crystal	symmetry	case	functional	result	measured
NiZnAl2	P21/m	under biaxial strain of +2% in the (010) plane	PBE	unit cell dimension a 6.371 Å; lattice constant b 2.866 Å; lattice parameter c 6.429 Å; D_calc 5.050 g/cm3; average nearest-neighbour interatomic distance 2.501 Å; d_min(Ni–first shell) 2.451 Å	-
FeGe2V2O8	P21/c	-	PBE+U	unit cell dimension a 5.916 Å; lattice constant b 5.050 Å; lattice parameter c 10.51 Å; conventional unit-cell parameter β 92.60 deg	-
GaTaCGe	P3m1	under biaxial strain of +2% in the (0001) plane	PBE	unit cell dimension a 3.415 Å; lattice parameter c 14.20 Å; D_calc 7.765 g/cm3; average nearest-neighbour interatomic distance 2.227 Å; longest Ga bond length in the first coordination shell 2.631 Å; out-of-plane strain ε_⊥ for the (0001) orientation -1.542 %	-
ordered SrZr0.5Ti0.5O3	P4/mmm	-	PBEsol	unit cell dimension a 4.030 Å; lattice parameter c 7.998 Å; D_calc 5.246 g/cm3; average nearest-neighbour interatomic distance 2.134 Å; shortest interatomic distance involving Ti 1.912 Å	-
FeCo3PdNi3	P-4m2	-	PBEsol	unit cell dimension a 3.543 Å; lattice parameter c 7.039 Å; D_calc 9.680 g/cm3; average nearest-neighbour interatomic distance 2.462 Å; d_min(Co–first shell) 2.443 Å; longest Co bond length in the first coordination shell 2.552 Å	-
Al6Ga2P7N	Cm	-	PBE	unit cell dimension a 13.16 Å; lattice constant b 7.576 Å; lattice parameter c 6.198 Å; D_calc 2.860 g/cm3; average nearest-neighbour interatomic distance 2.236 Å; conventional unit-cell parameter β 90.13 deg	-
Y2Mn2AlB2	C2/c	-	PBE	unit cell dimension a 16.11 Å; lattice constant b 5.809 Å; lattice parameter c 9.824 Å; conventional unit-cell parameter β 116.2 deg	-
Ti4MoN5	R-3m	-3% uniaxial strain along [0001]	PBEsol	unit cell dimension a 2.999 Å; lattice parameter c 35.84 Å; D_calc 6.380 g/cm3; average nearest-neighbour interatomic distance 2.094 Å; d_min(N–first shell) 2.083 Å; longest N bond length in the first coordination shell 2.146 Å	-
Au (gold)	-	-	PBEsol	unit cell dimension a 4.103 Å; D_calc 18.93 g/cm3; average nearest-neighbour interatomic distance 2.902 Å	a = 4.07 Å (cubic), density 19280 kg/m³ (bulk)
CaCu2O2	I41/amd	under an applied pressure of 20 GPa	PBE	unit cell dimension a 4.865 Å; lattice parameter c 9.565 Å; D_calc 5.844 g/cm3; average nearest-neighbour interatomic distance 1.914 Å; d_min(Cu–first shell) 1.842 Å; longest Cu bond length in the first coordination shell 1.842 Å	-
α-SnS	Pnma	-0.5% uniaxial strain along [001]	rev-vdW-DF2	unit cell dimension a 11.36 Å; lattice constant b 4.034 Å; lattice parameter c 4.295 Å; D_calc 5.089 g/cm3; average nearest-neighbour interatomic distance 2.646 Å; d_min(S–first shell) 2.646 Å	SnS (Pnma): a = 11.19, b = 3.98, c = 4.33 Å (295 K, synchrotron powder XRD, on the paper's own axes); unstrained SnS (herzenbergite, Pnma): density 5.2 g/cm³ (from X-ray cell)
NiWO4 (nickel(II) tungstate)	Cmmm	NM calculation	rev-vdW-DF2	unit cell dimension a 6.360 Å; lattice constant b 6.598 Å; lattice parameter c 2.958 Å; D_calc 8.201 g/cm3; average nearest-neighbour interatomic distance 1.937 Å	-